First-principles data

* chalcopyrite copper indium ditelluride, +5.4% shear strain between [110] and [001]: DFT-r2SCAN calculated lowest direct bandgap 0.314 eV [observed: unstrained CuInTe2 (I-42d): band gap = 0.95 eV]
* Mg2AsI (space group R3m): DFT-PBEsol (remark: without LO-TO splitting) highest-frequency Γ mode without LO–TO splitting 279 cm^-1
* GeBi2STe3 (space group No. 160): DFT (LDA) calculated lowest direct bandgap 0.311 eV
* NaAlS2 (space group No. 5): DFT-r2SCAN atomic volume 32.6 Å3/atom
* LaNbO4 (lanthanum orthoniobate) (space group No. 88), +1.6% biaxial strain in the (001) plane: DFT-HSE06 calculated band gap Eg 5.83 eV [observed: unstrained LaNbO4 (monoclinic fergusonite, C2/c): band gap = 4.35 eV (powder, UV-vis diffuse reflectance)]
* CoNi2Ru (space group No. 139): PBEsol+DMFT maximum long-time d-shell magnetic moment in the paramagnetic phase 0.410 μ_B, maximum equal-time d-shell moment 1.564 μ_B, mass enhancement m*/m 1.602
* CaZrTeO6 (space group No. 149): DFT-PBEsol electron band mass 0.54 m_e
* SiO2 (silicon(IV) oxide) (space group No. 72), -2.4% biaxial strain in the (010) plane: DFT-r2SCAN (remark: without LO-TO splitting) highest-frequency Γ mode without LO–TO splitting 1244 cm^-1 [observed: unstrained SiO2 (P42/mnm): highest zone-centre phonon = 966.2 cm⁻¹ (Raman)]
* PdCuIn4 (space group No. 123): DFT-PBEsol ρ0 × λ (∥ c) 11.63 10⁻¹⁶ Ω m², Poisson's ratio (Voigt–Reuss–Hill average) 0.333, polycrystalline longitudinal elastic wave velocity vl 3.822 km/s, polycrystalline shear wave velocity 1.914 km/s, Debye temperature ΘD from the average sound velocity 232.0 K
* Na3H2At (space group No. 139), +1% biaxial strain in the (001) plane: r²SCAN+rVV10 calculated lowest direct bandgap 4.074 eV
* LaNi3Cu2 (space group No. 191): DFT-r2SCAN lowest zone-center optical phonon frequency (negative if imaginary) 51.39 cm^-1
* YBO2Se (space group Cmc21): DFT-PBEsol formation energy per atom -2.51 eV atom⁻¹
* Li4HCl2Br (space group No. 10): DFT-PBEsol lowest zone-center optical phonon frequency (negative if imaginary) -146.2 cm^-1, direction-averaged optical dielectric constant 3.341, n_avg (long-wavelength limit, mean over directions) 1.828
* Pb4SSe2Te (space group No. 10), -1.6% biaxial strain in the (001) plane: PET-OMat-S (machine-learned potential) (remark: without LO-TO splitting) highest-frequency Γ mode without LO–TO splitting 160 cm^-1
* YInSe2 (space group No. 160): r²SCAN+rVV10+SOC calculated lowest direct bandgap 1.980 eV
* ordered ZnS0.5Se0.5 (space group No. 115): DFT-r2SCAN atomic volume 21.1 Å3/atom
* CaP2 (space group No. 11): DFT-PBEsol crystallographic density Dx 2.903 g/cm³, average nearest-neighbor distance 2.482 angstrom, unit-cell parameter a 4.177 angstrom, lattice parameter b 3.526 angstrom, cell parameter along the c axis 8.112 angstrom, angle β between the conventional lattice vectors a and c 102.4 °
* Ga2AlSb3 (space group No. 157): DFT-r2SCAN (remark: without LO-TO splitting) highest-frequency Γ mode without LO–TO splitting 314 cm^-1
* SrRu2O6 (space group No. 162), -4.5% biaxial strain in the (0001) plane: DFT-r2SCAN lattice strain perpendicular to the (0001) planes 7.008 %
* CdGa4Bi4S (space group R3m): DFT-HSE06 calculated band gap Eg 0.00 eV
* BaCd3Te4 (space group No. 123): rev-vdW-DF2 (remark: without LO-TO splitting) highest-frequency Γ mode without LO–TO splitting 163 cm^-1
* V5Pb (space group Cmmm): DFT-HSE06 formation energy per atom 0.07 eV atom⁻¹
* Be2Si2PBi3 (space group C2): DFT-HSE06 electron band mass 0.34 m_e
* TaNi6Sn (space group No. 123), +2% biaxial strain in the (110) plane: LDA (VWN) density of electronic states g(E) within roughly 0.2 eV on either side of the Fermi level 0.620 states/eV per atom
* wurtzite cadmium monosulfide, +1% uniaxial strain along [0001]: DFT-PBEsol atomic volume 24.8 Å3/atom [observed: unstrained CdS (P63mc): volume = 25.12 Å³/atom (diffraction)]
* InAl3Sb4 (space group Pmm2), -0.8% uniaxial strain along [100]: DFT (LDA) calculated band gap Eg 0.85 eV
* Li3Pb (space group No. 225), at 3 GPa: AM05 lowest zone-center optical phonon frequency (negative if imaginary) 236.6 cm^-1
* InAl2GaAs2Sb2 (space group No. 6), +0.75% biaxial strain in the (010) plane: PET-OMAD-S (machine-learned potential) (remark: without LO-TO splitting) highest-frequency Γ mode without LO–TO splitting 337 cm^-1
* Zr3Ti3Ge2As (space group No. 189), +2% biaxial strain in the (0001) plane: DFT-PBEsol (remark: without LO-TO splitting) highest-frequency Γ mode without LO–TO splitting 302 cm^-1
* In3As2Sb (space group No. 156): DFT-r2SCAN formation energy per atom -0.32 eV atom⁻¹
* LiNi2P2 (space group No. 139): PET-OMAD-S (machine-learned potential) elastic constant C44 42.87 GPa, Poisson's ratio (Voigt–Reuss–Hill average) 0.351, polycrystalline longitudinal elastic wave velocity vl 6.125 km/s, polycrystalline shear wave velocity 2.934 km/s, Debye temperature ΘD from the average sound velocity 421.5 K
* Mn3Pt (space group No. 194): HSE12s calculated band gap Eg 0.00 eV [observed: Mn3Pt (cubic L1_2, Pm-3m): band gap = 0 eV (metallic, no gap)]